rutile O2Ru by r²SCAN+D4 (remark: the same as without the splitting, since it is a metal in r²SCAN+D4) -> highest phonon at Γ with LO-TO splitting 716 cm⁻¹
B3Ca5FO9 (Cm) by optB88-vdW -> lattice constant a 8.135 Å, lattice constant b 16.090 Å, lattice constant c 3.528 Å, cell angle β 100.64 degrees; vs experimental value: a = 8.129, b = 16.051, c = 3.539 Å (diffraction structure determination, on the paper's own axes)
cubic Laves phase Co2Nb by AM05 -> net magnetic moment 0.00 μB/atom
AlN3Ti4 MAX phase by r2SCAN -> formation energy -1.64 eV/atom
C14 Mn2Sc by vdW-DF-cx (remark: in its own antiferromagnetic order) -> net magnetic moment 0.00 μB/atom
Ga4Mn (Im-3m) by HSE06+D3 -> volume 17.2 Å³/atom
antifluorite Li2S by r2SCAN -> volume 15.3 Å³/atom; vs experimental value: volume = 15.62 Å³/atom (diffraction)
CsCl-type BrTl (Pm-3m) by r²SCAN+D3 -> elastic constant C33 42.7 GPa, elastic constant C44 10.4 GPa, elastic constant C66 10.4 GPa; vs experimental value: C44 = 7.56 GPa (cubic, single crystal, 293 K)
Cd2O4Si (Fddd) by r²SCAN0 -> volume 12.3 Å³/atom
rock-salt SrS (Fm-3m) by r²SCAN0 (remark: without LO-TO splitting) -> highest zone-center phonon frequency 188 cm-1; vs experimental value: zone-centre TO phonon = 185 cm⁻¹
BaNaO9P3 (P2_12_12_1) by r²SCANh -> lattice constant a 5.769 Å, lattice constant b 11.071 Å, lattice constant c 12.300 Å; vs experimental value: a = 5.785, b = 11.055, c = 12.278 Å (diffraction, on the paper's own axes)
Rb2In2(Te4O10)(TeO3)2 (P-1) by PBE0 -> computed band gap 5.12 eV